Calculated properties

HSE predicts that osmium replacing iron in CaRuFeSi2 (I-4m2, tetragonal) (sublattice concentration 1/5) (remark: doubtful: it includes the strain energy of another functional's geometry) has an energy of substitution of -1.9 eV.
r²SCAN gives Hg substituting for Ga (site 2 of 2) in Ga2Al3BN6 (R3) (1 in 8) a total spin moment per cell of 1 μ_B and a max. atomic spin moment m_s of 0.142 μ_B.
r2SCAN+SOC gives the (100) surface of La5IrGa2 (Pbam) (19.8 Å film) (remark: doubtful: it includes the strain energy of another functional's geometry) a γ_surf of 0.7 J/m².
PBEsol+DMFT predicts that TiCo7Ni (Imm2, orthorhombic) has a largest long-lived d-shell local moment in the paramagnetic state of 0.620 μ_B, a largest instantaneous d-shell magnetic moment of 1.609 μ_B and a quasiparticle mass enhancement of 1.922.
r²SCAN gives sulfur replacing tellurium in Y6ZnTe2 (P-62m, hexagonal) (sublattice concentration 1/6) a unit cell dimension a of 8.334 Å, a c-axis length of 4.065 Å, an avg. dopant–NN distance (9 neighbors) of 3.141 Å and a volumetric strain based on volume per atom of -1.903 %.
r²SCAN gives Yb2H2BrCl (P4mm, tetragonal) an incompressibility of 30 GPa.
SG4 gives the neutral rhodium vacancy (12-fold site) in ZrRh5P (P4/mmm, tetragonal) (28-atom host supercell) a DOS within ~0.4 eV of E_F of 0.810 states/eV per atom.
r²SCAN gives the La2NiSn4 (0 1 0) surface (Amm2, orthorhombic) (9.0 Å slab) a DOS within ~0.2 eV of E_F of 0.716 states/eV per atom.
DFT-LDA gives germanium replacing gallium in Hf3Ta2Ga3 (P63/mcm, hexagonal) (sublattice concentration 1/12) a DOS within ~0.4 eV of E_F of 0.534 states/eV per atom.
GGA-PBEsol gives MgZn2WN4 (I-42m) an incompressibility of 149 GPa.
DFT-LDA gives iridium replacing platinum in L12 MnPt3 (with 16.7% iridium) a DOS within ~0.4 eV of E_F of 0.917 states/eV per atom, a degree of spin polarisation around E_F of 44.62 %, a total spin moment per cell of 7.567 μ_B and a max. atomic spin moment m_s of 3.328 μ_B.
DFT-LDA predicts that the SrLaIr2Ga2 (11-20) surface (P-3m1, trigonal) (8.6 Å slab) has a DOS within ~0.2 eV of E_F of 0.588 states/eV per atom.
DFT-LDA predicts that hydrogen replacing oxygen in La3BiO (R-3m, rhombohedral) (sublattice concentration 1/9) (remark: doubtful: it includes the strain energy of another functional's geometry) has an energy of substitution of 5.3 eV.
r²SCAN gives the neutral zinc vacancy in SrZn (Pnma, orthorhombic) (Sr-rich case, periodic cell with 32 atoms) an energy of formation of 0.4 eV.
WC predicts that Co2FeSi (Fm-3m) has a DOS within ~0.4 eV of E_F of 1.114 states/eV per atom, a degree of spin polarisation around E_F of -67.50 % and a max. atomic spin moment m_s of 2.712 μ_B. As measured, Co2FeSi (Fm-3m) has an ordered moment of 2.6 μB (L2_1 full Heusler, for Fe, 300 K, XMCD at L2).
PET-MAD-S 1.6+D3(BJ) (machine-learned potential) predicts that Mg6Zn3HgS2Te8 (Cm, monoclinic) has an incompressibility of 42 GPa.
BLYP gives Y2IrNi3 (R-3m, rhombohedral) a DOS within ~0.4 eV of E_F of 0.807 states/eV per atom.
r²SCAN gives the Nb3MoCN2 (1 0 0) surface (Immm, orthorhombic) (10.9 Å slab) an average nearest-neighbor distance of 2.113 Å, a slab thickness d between the centres of the outermost atoms of 9.147 Å and a minimum interatomic distance of 2.006 Å.
PET-MAD-S 1.6+D3(BJ) (machine-learned potential) gives a nanosheet of RaGa2Br6 (R3, rhombohedral) (2-layer) a cleaving energy of 0.2 J/m².
r²SCAN predicts that the (100) surface of Ti2Zn5Si (Pbam) (13.7 Å film) has a WF of 3.5 eV.
r2SCAN+SOC gives NbIr (Pmma, orthorhombic) a DOS within ~0.4 eV of E_F of 0.848 states/eV per atom.
HSE06+D3(BJ) gives magnesium replacing niobium in 2H-niobium(IV) selenide (sublattice concentration 1/8) an energy of substitution of 1.9 eV.
HSE gives ZnCdSn2As3Sb (P1, triclinic) (remark: doubtful: it includes the strain energy of another functional's geometry) a mixing enthalpy with respect to C2 Cd2Sn2As3Sb and C2 Zn2Sn2As3Sb of 5.566 meV/atom.
HSE predicts that the AgIn8 (1 0 1) surface (I4/mmm, tetragonal) (8.2 Å slab) (remark: doubtful: the cells may differ in a second way, such as a distortion that only some of them made, so their differences needn't come from the stated change) has a WF of 3.8 eV.
GGA-PBEsol predicts that CuAgMnSiS4 (I-4, tetragonal) has a calculated energy band gap of 0.6 eV.
r²SCAN gives the BaGdO3 (10-10) surface (R-3c, rhombohedral) (7.1 Å slab) a max. atomic spin moment m_s of 6.878 μ_B.
HISS gives SrVP2O8 (C2/m, monoclinic) a calculated gap between the highest occupied and lowest unoccupied levels of 4.001 eV and a max. atomic spin moment m_s of 0.853 μ_B.
DFT-LDA gives InSbO2 (R-3m) (remark: doubtful) a DOS within ~0.4 eV of E_F of 0.177 states/eV per atom.
r2SCAN+SOC gives zirconium replacing titanium (site 2 of 2) in Ti3NbGe8 (C222, orthorhombic) (sublattice concentration 1/6) a DOS within ~0.4 eV of E_F of 0.307 states/eV per atom.
GGA-PBEsol gives V2Mo3Cr4 (P-3m1) (remark: without LO-TO splitting) a highest Γ-point phonon frequency of 292 cm-1.
EAM (force field) predicts that the (100) surface of Co4Pt4Ni (I4/mmm) (7.9 Å film) has a γ_surf of 2.8 J/m².
GGA-PBEsol predicts that the neutral silicon vacancy (site 7 of 7) in Si11C (Pmm2, orthorhombic) (Si-rich case, periodic cell with 48 atoms) has an energy of formation of 1.8 eV.